DFT results

1. Na2PdC2 (P-3m1, No. 164), substitutional B on the C site, ε_biaxial = -1.2%, strain plane (0001) in the ordered-cell basis, B doping level 8.33%: PBEsol a 4.405 angstrom, unit-cell parameter c 5.258 angstrom, mean dopant–nearest-neighbour distance 1.399 angstrom, change in cell volume per atom 0.616 %
2. AgCuIn4 (I422, No. 97), substitutional Li on the Ag site, 1/4 substitution: PBEsol a 6.718 angstrom, unit-cell parameter c 5.404 angstrom, average bond length at the dopant site (10 nearest neighbors) 2.796 angstrom, change in cell volume per atom -0.746 %
3. Ga4As3P (P-43m, No. 215), substitutional Ge on the Ga site, 1/16 substitution: PBE a 5.709 angstrom, average bond length at the dopant site (4 nearest neighbors) 2.511 angstrom, change in cell volume per atom 1.145 %
4. BiSb3Te6, substitutional P on the Te site (site 1 of 6) in a sheet, 1/12 substitution: PBE a 4.268 angstrom, cell parameter along the b axis 7.401 angstrom, thickness excluding van der Waals radii 7.577 angstrom, average bond length at the dopant site (3 nearest neighbors) 2.661 angstrom, per-atom area change ΔA/A_0 -2.736 %
5. In8Se7S (Pm): r²SCAN+D3(BJ) a 6.931 angstrom, cell parameter along the b axis 4.004 angstrom, unit-cell parameter c 16.89 angstrom, lattice angle β of the conventional cell 90.01 °
6. elemental silicon (R-3m, No. 166), substitutional Sb, -2.4% (111) epitaxial strain, dopant fraction 1/32: PBEsol a 3.751 angstrom, unit-cell parameter c 9.633 angstrom, average bond length at the dopant site (4 nearest neighbors) 2.544 angstrom, change in cell volume per atom 1.131 %
7. CsAgCl2 (Cmcm, No. 63): PBE a 4.465 angstrom, cell parameter along the b axis 19.52 angstrom, unit-cell parameter c 5.772 angstrom, density 4.115 g/cm³, nearest-neighbor distance averaged over all atoms 2.819 angstrom, shortest interatomic distance d_min 2.543 angstrom [experiment: a = 4.376, b = 19.186, c = 5.685 Å (on the paper's own axes)]
8. PtNiAl2 (I4/mmm, No. 139): r2SCAN a 4.142 angstrom, unit-cell parameter c 12.33 angstrom, density 9.661 g/cm³, nearest-neighbor distance averaged over all atoms 2.524 angstrom, shortest interatomic distance d_min 2.512 angstrom
9. smithsonite (ZnCO3) (R-3c), In substituting for Zn, 1 in 8: PBEsol a 4.703 angstrom, unit-cell parameter c 15.21 angstrom, average bond length at the dopant site (6 nearest neighbors) 2.294 angstrom, change in cell volume per atom 3.936 %
10. silicon(IV) oxide (C2, No. 5), substitutional P on the O site (site 3 of 5), 1/16 substitution: PBEsol a 7.593 angstrom, cell parameter along the b axis 12.09 angstrom, unit-cell parameter c 5.028 angstrom, average bond length at the dopant site (2 nearest neighbors) 2.227 angstrom, change in cell volume per atom 0.210 %
11. Ge5C3 (P-43m), N substituting for C, 8.33% N: PBEsol a 4.867 angstrom, average bond length at the dopant site (4 nearest neighbors) 2.089 angstrom, change in cell volume per atom -0.116 %
12. ZnGeSn2O6 (R3, No. 146): PBEsol a 5.427 angstrom, unit-cell parameter c 14.14 angstrom, density 6.511 g/cm³, nearest-neighbor distance averaged over all atoms 2.071 angstrom, mean Sn–neighbor distance (6 nearest neighbors) 2.091 angstrom